- WS2, substitutional As impurity at the S site in a sheet, 12.5% As-doped: HSE06 (remark: doubtful) total spin moment m_s of the cell 0.333 Bohr magnetons, largest atomic spin magnetic moment 0.105 Bohr magnetons
- Sn2GeSi3N8 (Pm, no. 6), neutral Ge-on-Si antisite (site 2 of 3), vs. pure elements, 28 atoms/cell: SevenNet-0 (machine-learned potential) formation energy 2.12 eV
- alpha-BiB3O6 (C2, no. 5), neutral B vacancy (4-fold site), simulation box of 30 atoms: mBJ total spin moment m_s of the cell 3 Bohr magnetons, largest atomic spin magnetic moment 0.779 Bohr magnetons
- LiBaGaF6 (P312, no. 149), neutral F vacancy, simulation box of 27 atoms: GGA-PBE (remark: doubtful) largest atomic spin magnetic moment 0.346 Bohr magnetons
- GaBNP(11-20) surface (R3m, no. 160), 6.4 Å thick film: PBE+D4 ionization energy 5.27 eV
- Nb3In (Pm-3n, no. 223): MACE-MPA-0 (machine-learned potential) Hill-averaged shear modulus G_H 53.81 GPa, Young's modulus E in the Hill approximation 139.6 GPa, elastic stiffness constant C11 180.9 GPa, elastic stiffness constant C12 81.67 GPa, elastic stiffness constant C44 56.82 GPa, Hill-averaged Poisson ratio 0.297
- WSTe (P-3m1, no. 164), isolated sheet, 5 ML: PBE+D3(BJ) (remark: doubtful) E_vac − E_CBM 4.68 eV
- nickeline (NiAs): SevenNet-0 (machine-learned potential) ΔH_f -0.30 eV per atom [expt.: formation enthalpy -72 kJ/mol (hexagonal, 298 K)]
- RuNi, (110)-oriented film, thickness ≈ 9 Å, indexed as {100} in the underlying cubic cell, Fe substituted for the outermost Ru: PW91 theoretical band gap 0.00 eV
- MgZnGeS4 (Imma, no. 74): GGA-PBEsol K_0 75 GPa
- L10 NiPt (P4/mmm), (110) surface, 9.5 Å film: vdW-DF-C09 N(E) within ~0.2 eV of E_F 1.631 states/eV per atom, spin polarisation in the vicinity of the Fermi level -48.93 %, largest atomic spin magnetic moment 0.741 Bohr magnetons
- GaAlO3 (R-3), (11-20) surface, 7.4 Å film: HSE06@PBE theoretical band gap 3.89 eV [expt.: GaAlO3 (alloy, R-3c): band gap 6.45 eV (film, XPS energy-loss onset)]
- SnGeS4 (I4_1/a, no. 88), isolated sheet, 1 monolayer: HSE06@PBE theoretical band gap 2.41 eV
- Mg4PdZn (C2/m): PET-OMat-S (machine-learned potential) V/N 18.6 A^3/atom
- ST12 Ge(001) surface, 5.3 Å thick hydrogen-passivated film: LDA E_vac − E_CBM 3.07 eV
- SnPbSi4C5Ge (Pm, no. 6): GGA-PBE V/N 14.3 A^3/atom